First-principles data

crystal, space group, case, theory, remark, volume per atom [Å^3/atom], experimental value
WVSeTe3, "P3m1, trigonal", +1.2% biaxial strain in the (0001) plane, rev-vdW-DF2, -, 24.4, -
TiCrMoN3, "P3m1, trigonal", at 6 GPa, PET-OMat-S (machine-learned potential), -, 9.3, -
KHgSb, P63/mmc, -, SevenNet-l3i5+D3(BJ) (machine-learned potential), doubtful: it relaxed to a cell whose proportions differ from the given one's by over 8%, 32.3, -
MoAg, "Cmmm, orthorhombic", -, PET-OMat-S (machine-learned potential), -, 16.4, -
HfSiC2, "R3m, rhombohedral", -, DFT (PBE), -, 13.4, -
SnSi2, I4/mmm, -, PET-OMAD-S (machine-learned potential), -, 18.8, -
TaNbRu2, "P4/mmm, tetragonal", -, MACE-MPA-0 (machine-learned potential), -, 16.2, -
Ta4FeTe4Se4, F-43m, -, DFT (PBE), not the ground state, 25.3, -
Pb4SnSe5, "R-3m, rhombohedral", -1% biaxial strain in the (0001) plane, GFN1-xTB (tight binding), -, 25.0, -
Hg4ZnS5, "R3m, rhombohedral", -, Stillinger-Weber (force field), -, 23.9, -
ScNb2Co5B2, "Cmmm, orthorhombic", -, DFT (PBE), -, 11.7, -
InB3N4, C2/m, -, vdW-DF2, -, 11.9, -
In2ZnSnO4, "P-3m1, trigonal", -, MACE-MPA-0 (machine-learned potential), doubtful: it relaxed to a cell whose proportions differ from the given one's by over 8%, 18.3, -
NiTiO3, R3c, -, rigid-ion Morse (force field), -, 10.2, NiTiO3 (R-3): volume 10.11 Å³/atom (diffraction)
Na2TaBiO6, "P4/mmm, tetragonal", -2% uniaxial strain along [100], MACE-MPA-0 (machine-learned potential), -, 13.5, -
PbHg2ZnTe4, "Pmm2, orthorhombic", -0.5% biaxial strain in the (001) plane, DFT (PBEsol), -, 35.0, -